crystal; symmetry; system; measured; theory; remark; result
(11-20) InAl2NAs2 surface; P3m1, No. 156; 7.7 Å slab; -; r²SCAN+rVV10; -; ionisation energy 5.56 eV
(11-20) RbAlPH surface; P63mc, No. 186; 5.9 Å slab; -; HLE17; -; ionisation energy 4.26 eV
ScAuAg; -; (110) film, about 7 Å thick, with Cu for the outermost Ag; -; GAM; -; E_vac − EF 3.84 eV
ZrMoO4; I41/amd; (110) surface, 7.0 Å film; -; TM; -; calculated VBM–CBM gap 0.82 eV
AuAg; Pmma; -; -; EAM (force field); -; V/N 16.9 Å3/atom
(100) AlZrTaO6 surface; P42nm, No. 102; 7.0 Å slab; -; hybrid DFT (HSE06); -; E_surf 1.25 J/m^2
MgCd3S4; P-4m2; Cl substituting for S (next to 2 Cd and 2 Mg), 1 in 16; -; hybrid DFT (HSE06); -; "calculated widest band gap in the vicinity of the Fermi level 2.317 eV; calculated energy gap between occupied and unoccupied states 0.000 eV"
ScAlCl6; R3, No. 146; two-dimensional crystal, 2 layers thick; -; hybrid DFT (HSE06); -; calculated minimum direct band gap 5.362 eV
Sr2Zn2Sb2O; P63/mmc; neutral Li interstitial, 42-atom cell, from the pure elements; -; hybrid DFT (HSE06); doubtful: it includes the strain energy of another functional's geometry; defect formation energy 0.23 eV
LaIr2CoAl4; R-3m, No. 166; neutral Al vacancy (V_Al) (13-fold site), 32-atom simulation cell; -; hybrid DFT (HSE06); -; average DOS within approximately ±0.4 eV of the Fermi level 0.372 states/eV per atom
PdSi3P4; I-42m, No. 121; As atom occupying a Si lattice site (As_Si) (site 1 of 2), 1-in-12 replacement; -; TM; -; substitutional energy 1.82 eV
SmRuGe; P4/nmm; -; SmRuGe (Pnma): volume = 19.11 Å³/atom (diffraction); PET-OMat-S (machine-learned potential); -; V/N 20.9 Å3/atom
La8As3PSe4; R-3m, No. 166; Br atom occupying a Se lattice site (Br_Se) (site 1 of 2), 1-in-8 replacement; -; r²SCAN+rVV10; -; average DOS within approximately ±0.4 eV of the Fermi level 0.438 states/eV per atom
Ba5Pd2Sn; Fmmm, No. 69; K atom occupying a Ba lattice site (K_Ba) (site 3 of 3), 1-in-20 replacement; -; MS1; doubtful; "net spin magnetization integrated over the cell 0.390 Bohr magnetons; maximum local spin moment 0.007 Bohr magnetons"
Ti2Sn; P63/mmc; Bi substituting for Sn, 1 in 12; -; DFT (PBEsol); -; substitutional energy 0.91 eV
CaPbTeS; P4/mmm, No. 123; -; -; DFT (r2SCAN); -; K0 47 GPa
GaBNP; C2/m, No. 12; two-dimensional crystal, 2 layers thick; -; HISS+SOC; doubtful: the k-points may have missed a band edge, or a crossing of bands; ionisation energy 6.25 eV
ordered Ba0.5Sr0.5Cd2; F-43m, No. 216; -; -; DFT (PBEsol); -; average DOS within approximately ±0.4 eV of the Fermi level 0.671 states/eV per atom
(100) YScSi surface; I4/mmm, No. 139; 8.3 Å slab; -; rMS-RPBEl; -; E_vac − EF 3.07 eV
Pd5Zn2Si; Pbam, No. 55; -; -; PET-OMAD-S (machine-learned potential); -; V/N 13.8 Å3/atom
TiPt4Ni3Si8; Pm, No. 6; -; -; v2-sregTM; -; average DOS within approximately ±0.4 eV of the Fermi level 0.415 states/eV per atom
(100) CsLiMgS2 surface; I-4m2, No. 119; 6.2 Å slab; -; hybrid DFT (HSE06); -; electron affinity χ 2.47 eV
ordered W0.75Mo0.25; C2/m, No. 12; Nb atom occupying a Mo lattice site (Nb_Mo), 1-in-8 replacement; -; HSEsol; -; average DOS within approximately ±0.4 eV of the Fermi level 0.355 states/eV per atom
CoPt2Ni3; Cm; -; -; DFT (LDA); -; "average DOS within approximately ±0.2 eV of the Fermi level 1.385 states/eV per atom; spin polarization near the Fermi level -69.02 %; maximum local spin moment 1.822 Bohr magnetons"
KCr3S5; C2/m, No. 12; -; -; hybrid DFT (HSE06); not the ground state; "calculated widest band gap in the vicinity of the Fermi level 1.704 eV; calculated energy gap between occupied and unoccupied states 1.704 eV; maximum local spin moment 3.074 Bohr magnetons"
MnPd9Au2; P4/mmm; Ag substituting for Au, 1 in 4; -; DFT (LDA); doubtful: it includes the strain energy of another functional's geometry; substitutional energy 0.13 eV
BaAg2Al; P63/mmc, No. 194; -; -; MACE-MPA-0 (machine-learned potential); -; K0 38 GPa
ordered ScSe0.5S0.5; R3m, No. 160; -; -; DFT (LDA); doubtful: it includes the strain energy of another functional's geometry; formation energy per atom -1.97 eV per atom
(100) orthorhombic magnesium tin nitride surface; -; 14.8 Å slab; -; DFT (r2SCAN); -; electron affinity χ 4.32 eV
SrGa2B2O7; R32, No. 155; Al atom occupying a B lattice site (Al_B), 1-in-8 replacement; -; DFT (PBEsol); -; "calculated widest band gap in the vicinity of the Fermi level 3.689 eV; calculated energy gap between occupied and unoccupied states 3.689 eV"
Ta3SiGe5; C2, No. 5; -; -; PET-OMat-S (machine-learned potential); -; V/N 16.2 Å3/atom
HfAu2Zn; Fm-3m, No. 225; -; -; DFT (PBEsol); -; V/N 17.1 Å3/atom